Calculated properties

crystal, symmetry, system, expt., functional, result
BAlN2, Cm, -, -, PBEsol, avg. NN distance at the B site (4 neighbors) 1.651 Å
FeCoNi2, Pmm2, +0.5% uniaxial deformation along [001], -, r2SCAN, density of states within about 0.2 eV of the Fermi energy 0.902 states/eV per atom; average band velocity magnitude at EF 2.948 10⁵ m/s; spin polarisation in the vicinity of the Fermi level -68.09 %; maximum site-projected spin moment 2.967 μB
ordered In0.5Ga0.5N, Cm, -1.5% uniaxial deformation along [010], "In0.5Ga0.5N (alloy, wurtzite, P63mc): band gap = 1.75 eV (film, 295 K, optical absorption)", PBEsol, calculated lowest direct bandgap 0.236 eV
PdCuAuSn, Pmm2, -3.6% (100) biaxial strain, -, r2SCAN+rVV10, density of states within about 0.2 eV of the Fermi energy 0.325 states/eV per atom